DFT results

InGa2Sn in P4/nmm by rMS-RPBEl (remark: doubtful) → mean density of states in a window of roughly ±0.4 eV centred on EF 0.500 states/eV per atom
Pb2SeTe in Pm, As substituting for Te (site 3 of 3), 1 in 6 by HSE06 → calculated maximum gap around the Fermi energy 0.530 eV, calculated E_LUMO − E_HOMO 0.000 eV; vs experiment: undoped PbSe0.5Te0.5 (alloy, Fm-3m): band gap 0.3 eV (300 K, optical gap)
LaNiRuGe2 in I-4m2, (100) surface, 10.2 Å film by PBEsol → work function φ 3.70 eV
SbGaTe3 in P2_1/m, freestanding sheet, 1-layer slab by rVV10 → formation energy from the elements -0.09 eV/atom
BaLaPd2Ga2(11-20) surface in P-3m1, 6.8 Å thin film by HSE06 → calculated band gap Eg 0.00 eV
KRb2MoSe4 in I-42m by HSEsol → magnetic moment 0.12 μB per atom
wurtzite-stannite Cu2HgSiS4, Co incorporated on the Hg sublattice (Co_Hg), substituted fraction x = 1/4 by MACE-MPA-0 (machine-learned potential) → substitution energy 0.28 eV
Y5Rh2Sn in Fmmm, neutral Sn vacancy, 32-atom cell, from the pure elements by PET-OMAD-S (machine-learned potential) → formation energy E_f 2.82 eV
ordered Ge0.4Si0.6 in C2/c by HSE06 → calculated min. direct gap 1.893 eV
CuSiAsS(11-20) surface in R3m, 5.6 Å thin film by r²SCAN+SOC → work function φ 5.36 eV
Bi2InS4I in C2/m, Sb incorporated on the S sublattice (Sb_S) (next to 1 Bi and 2 In), substituted fraction x = 1/24 by PBEsol (remark: doubtful: the moment doesn't fit the electron count, so bands are partly filled on this k-mesh) → calculated maximum gap around the Fermi energy 0.666 eV, calculated E_LUMO − E_HOMO 0.000 eV
RbPS3 in Immm, neutral S antisite on the P site (S_P), supercell size: 40 atoms by DD-r²SCANH (remark: doubtful) → calculated maximum gap around the Fermi energy 2.503 eV